Calculated properties

- monoclinic TaNb₂N₃ (space group #12), P = 7.5 GPa: revPBE volume per atom 10.8 Å^3/atom
- TiWSi4 (space group Cmmm): MACE-MPA-0 (machine-learned potential) volume per atom 13.4 Å^3/atom
- hexagonal LaCu₂ (space group #191), P = 1 GPa: PET-OMat-S (machine-learned potential) volume per atom 20.4 Å^3/atom; vs experiment: LaCu2 (P6/mmm) at ambient pressure: volume 20.81 Å³/atom (diffraction)
- cubic ZnO (space group #216), uniaxial strain ε = -1.5% along [111]: Tersoff (force field) volume per atom 11.7 Å^3/atom; vs experiment: unstrained ZnO (P63mc): volume 11.80 Å³/atom (diffraction)
- rhombohedral Ga₂AsSb (space group #160): PET-MAD-S 1.6 (machine-learned potential) volume per atom 25.8 Å^3/atom
- KLi3GeO4 (space group P-1), -1% biaxial strain in the (001) plane: GGA-PBEsol volume per atom 11.0 Å^3/atom
- CsCl-type SmCd (space group #221): r²SCAN volume per atom 29.2 Å^3/atom; vs experiment: volume 26.81 Å³/atom (diffraction)
- monoclinic MoNb₃O₈ (space group #8), P = 6 GPa: r²SCAN volume per atom 12.6 Å^3/atom
- orthorhombic KLiTa₂O₆ (space group #65): r²SCAN volume per atom 12.4 Å^3/atom
- orthorhombic Rb₂Ni₃S₄ (space group #69), uniaxial strain ε = -2.25% along [010]: PET-OMat-S+D3(BJ) (machine-learned potential) volume per atom 21.2 Å^3/atom
- orthorhombic In₃P₂As (space group #44), uniaxial strain ε = +3% along [100]: GGA-PBE volume per atom 27.8 Å^3/atom
- In2Ga5AlN8 (space group Cm), +1.5% biaxial strain in the (100) plane: GGA-PBE volume per atom 13.0 Å^3/atom
- wurtzite SnC (space group P63mc): DFT-LDA volume per atom 15.9 Å^3/atom
- tetragonal Y₂Se₂Te (space group #119), P = 2 GPa: PET-MAD-S 1.6+D3(BJ) (machine-learned potential) volume per atom 32.3 Å^3/atom
- CrVAs2Cl2 (space group P-6m2), -1% uniaxial strain along [11-20]: rev-vdW-DF2 (remark: doubtful) volume per atom 17.8 Å^3/atom
- monoclinic CdZn₄O₅ (space group #8), biaxially strained by +0.8% in the (001) plane: MACE-MPA-0 (machine-learned potential) volume per atom 13.3 Å^3/atom
- monoclinic WMo₃N₄ (space group #12), biaxially strained by -1.2% in the (100) plane: r²SCAN volume per atom 9.9 Å^3/atom
- alpha-NaVO₃, biaxially strained by +1% in the (001) plane: PET-MAD-S 1.6 (machine-learned potential) volume per atom 14.0 Å^3/atom; vs experiment: unstrained NaVO3 (Cc): volume 13.74 Å³/atom (diffraction)
- orthorhombic Al₃P₂As (space group #44), uniaxial strain ε = +2% along [001]: AM05 volume per atom 21.5 Å^3/atom
- Ga6P2AsSb3 (space group P3m1): PET-MAD-S 1.6 (machine-learned potential) volume per atom 24.9 Å^3/atom
- orthorhombic Ba₂TiSnO₆ (space group #25): GGA-PBE volume per atom 14.1 Å^3/atom
- Ti2CdSi (space group I4/mmm): GGA-PBEsol volume per atom 15.9 Å^3/atom
- monoclinic Hf₃ZrO₈ (space group #12): GGA-PBE volume per atom 12.6 Å^3/atom
- rhombohedral Os₄GeSi₃ (space group #146): PET-OMat-S (machine-learned potential) volume per atom 14.1 Å^3/atom